Computed values

simmonsite (AlLiNa2F6) was studied in r2SCAN, where its ρ equals 3.11 g cm⁻³, its energy above the lowest-energy combination of other phases equals 0 meV per atom and its E_coh equals 4.70 eV atom⁻¹.
monoclinic Rb(HF)F·H2O [Pc, monoclinic] was studied in DD-r2SCANH with spin-orbit coupling, where its smallest vertical gap relative to the band gap Eg, both from DD-r2SCANH equals 0.00 eV.
double perovskite ScBa2SbO6 was studied in diffusion Monte Carlo on cohesion (with LDA's fixed nodes), where its DMC atomization energy per atom equals 5.64 eV atom⁻¹.
Within r2SCAN, NaPO3 [P21/c] is found to have a ρ of 2.53 g cm⁻³, an energy above the lowest-energy combination of other phases of 21 meV per atom and an E_coh of 4.98 eV atom⁻¹. In experiments on NaPO3 (amorphous), the density is 2.476 g/cm³.
Within DD-r2SCANH with spin-orbit coupling, tetragonal CuLiS [P4/nmm, tetragonal] is found to have a smallest vertical gap relative to the band gap Eg, both from DD-r2SCANH of 0.00 eV.
Within PBE, KNO3 [Pccn] is found to have a volume per atom of 15.4 A^3/atom. In the lab, KNO3 (R3m) shows a volume of 15.92 Å³/atom (diffraction).
Within r2SCAN, orthorhombic Co3O6H [Pmn2_1, orthorhombic] is found to have a ΔHf of -1.16 eV atom⁻¹.
B4 MgSe was studied in r2SCANh, where its calculated energy gap equals 3.89 eV. Experimentally, MgSe (zincblende, F-43m) has a band gap of 4.0 eV.
rock-salt RbBr [Fm-3m] (start: r²SCAN) was studied in GW (G₀W₀@r2SCAN), where its calculated energy gap equals 7.41 eV. When RbBr (Fm-3m) is measured, the band gap is 7.2 eV.
Within r2SCAN+rVV10, CsCl-type GaNi is found to have a volume per atom of 11.8 A^3/atom. Measurements on GaNi (Pm-3m) find a volume of 12.02 Å³/atom (diffraction).
cubic RbClO4He [F-43m, cubic] was studied in HSE06, where its calculated min. direct gap equals 8.12 eV.
Be7P2N8 [F-43m] was studied in PBE, where its ρ equals 3.13 g cm⁻³, its energy above the lowest-energy combination of other phases equals 92 meV per atom and its E_coh equals 5.34 eV atom⁻¹.
tetragonal Ag2CsPS4 [I-42m, tetragonal] was studied in r2SCAN+rVV10, where its ρ equals 4.42 g cm⁻³, its energy above the lowest-energy combination of other phases equals 21 meV per atom and its E_coh equals 3.44 eV atom⁻¹.
Within r2SCAN, hexagonal GaMnLa [P-62m, hexagonal] (remark: the magnetic order is undecided) is found to have a magnetic moment of 0.00 Bohr magnetons per atom.
trigonal Ni2K3RbC4 [P-3m1, trigonal] was studied in r2SCAN+rVV10, where its volume per atom equals 22.5 A^3/atom.
orthorhombic ScHS2 [Cmc2_1, orthorhombic] was studied in r2SCAN+rVV10, where its calculated energy gap equals 1.60 eV.
Within r2SCAN+U, Y2MnFeO6 [P21/m] is found to have a ρ of 5.65 g cm⁻³ and an energy above the lowest-energy combination of other phases of 17 meV per atom.
trigonal FeCdTeO6 [P312, trigonal] was studied in r2SCAN+U, where its magnetic moment equals 0.00 Bohr magnetons per atom.
rhombohedral BiAgS2 [R-3m, rhombohedral] was studied in r2SCAN, where its shear modulus equals 18 GPa and its tensile modulus equals 51 GPa.
Within diffusion Monte Carlo on cohesion (with LDA's fixed nodes), orthorhombic NaSbTeSe [P2_12_12_1, orthorhombic] is found to have a DMC atomization energy per atom of 2.73 eV atom⁻¹.
Within r2SCAN, trigonal WCrF6 [P312, trigonal] is found to have a magnetisation μ_0M computed with the r²SCAN functional of 0.00 T.
Ce3TaO4Cl6 [P63/m] was studied in r2SCAN+rVV10 (remark: the magnetic order is undecided), where its max. atomic moment equals 0.94 μ_B and its magnetization equals 0.00 T.
tetragonal TaLaBa2O6 [I4/m, tetragonal] was studied in PBEsol, harmonic, where its lowest zone-centre optic phonon wavenumber calculated with PBEsol (negative when imaginary) equals -52 1/cm, its GGA-PBEsol frequency of the top Gamma-point phonon excluding the LO shift equals 777 1/cm, its lowest phonon frequency at cell-doubling q-points (PBEsol, negative if imaginary) equals 22 1/cm, its GGA-PBEsol frequency of the leading phonon instability (negative, 0 if absent) equals -52 1/cm and its ω_max (PBEsol phonons) equals 777 1/cm.
Within HSE06, Sr2GaSbO6 [R-3] is found to have a calculated energy gap of 3.25 eV. When Sr2GaSbO6 (B-site ordered tetragonal double perovskite, I4/m) is measured, the band gap is 3.83 eV (powder, 300 K, diffuse reflectance).
Within r2SCAN, monoclinic NbTiLaO6 [C2, monoclinic] is found to have a volume per atom of 12.8 A^3/atom.
Within r2SCAN+rVV10, trigonal SnTiAl2O6 [P-3, trigonal] is found to have a shear modulus of 51 GPa and a tensile modulus of 122 GPa.
orthorhombic CrVScB6 [Pmma, orthorhombic] was studied in PBE, where its max. atomic moment equals 0.91 μ_B, its magnetization equals 0.00 T, its magnitude of the spin polarisation P at the Fermi energy equals 0.0 % and its energy of the lowest non-ferromagnetic order relative to the ferromagnetic state equals -13 meV per magnetic atom.
orthorhombic NaRb5Se3 [Amm2, orthorhombic] (gap: G0W0, wavelength: 589, thickness: 500) was studied in r2SCAN+rVV10 with independent particles and G0W0's gap, where its IPA optical dielectric constant equals 3.39.
rhombohedral InSiTe3 [R-3, rhombohedral] was studied in HSE06+D3, where its ΔHf equals -0.28 eV atom⁻¹.
Within HSE06, tetragonal WBe2SrO6 [I4_1/a, tetragonal] is found to have a calculated min. direct gap of 4.88 eV and a calculated Eg (with SOC) of 4.79 eV.
cubic Sm3SrC [Pm-3m, cubic] was studied in r2SCAN, where its ρ equals 6.16 g cm⁻³, its energy above the lowest-energy combination of other phases equals 261 meV per atom and its Fermi-level density of states equals 1.16 per eV per atom.
rhombohedral SnGeTe2 [R3m, rhombohedral] was studied in r2SCAN+rVV10, where its ΔHf equals -0.15 eV atom⁻¹.